Simulation summary

Q: What does LDA give for a two-dimensional (2D) nanosheet of GaInS$_2$ (bilayer, parallel stacking, S above a hollow site)?
A: The calculated bandgap is 1.27 eV.

Q: What does PBEsol give for a two-dimensional (2D) nanosheet of WSTe (bilayer, one layer rotated by 180°, S at the hollow site) (remark: doubtful: the gap is so narrow that the bands may be crossed or inverted)?
A: The calculated bandgap is 0.09 eV.

Task: estimate the PBE0@PBE result for a sheet of InS (two layers, turned 180°, S over a hollow).
Answer: calculated bandgap 2.70 eV

Q: What does GLLB-SC give for paraelectric SbSI in Pnma?
A: The calculated bandgap is 2.80 eV.
In the lab, SbSI (Pnma) shows an optical gap of 1.95 eV (paraelectric, 300 K, optical absorption edge).

Task: estimate the LDA result for CoPdGeSi in Pm.
Answer: calculated bandgap 0.00 eV

Q: What does PBEsol give for InBNSb in R3m?
A: The calculated bandgap is 0.00 eV.

Q: What does r²SCAN give for a two-dimensional (2D) nanosheet of molybdenum disulfide (bilayer, one layer rotated by 180°, S at the hollow site)?
A: The calculated bandgap is 1.36 eV.

Task: estimate the PBE+D3(BJ) result for WMoSe$_2$Te$_2$ in P3m1 (m/n superlattice, m = 2, n = 2).
Answer: calculated bandgap 0.58 eV

Task: estimate the PBE+SOC result for TiZnCSe in Pmm2.
Answer: calculated bandgap 0.00 eV

Q: What does GLLB-SC give for Zn$_2$MgCdSe$_2$S$_2$ in Cmm2 (m/n superlattice, m = 1, n = 1)?
A: The calculated bandgap is 2.73 eV.

Q: What does LDA give for CdMnPI in P3m1?
A: The calculated bandgap is 0.00 eV.

Task: estimate the PBEsol result for SnTiSe$_4$ in I$\bar{4}$ (m/n superlattice, m = 1, n = 1).
Answer: calculated bandgap 0.45 eV

Task: estimate the PBEsol result for silver in C2/m.
Answer: calculated bandgap 0.00 eV
In experiments on Ag (Fm-3m), the band gap is 0 eV (a metal, no gap).

Task: estimate the HSE06 result for a sheet of InSe.
Answer: calculated bandgap 2.49 eV

Task: estimate the PBE+D3(BJ) result for Cs$_2$IBr in Pmma (m/n superlattice, m = 4, n = 4).
Answer: calculated bandgap 3.85 eV

Q: What does r²SCAN give for HgGeN$_2$ in P3m1?
A: The calculated bandgap is 0.00 eV.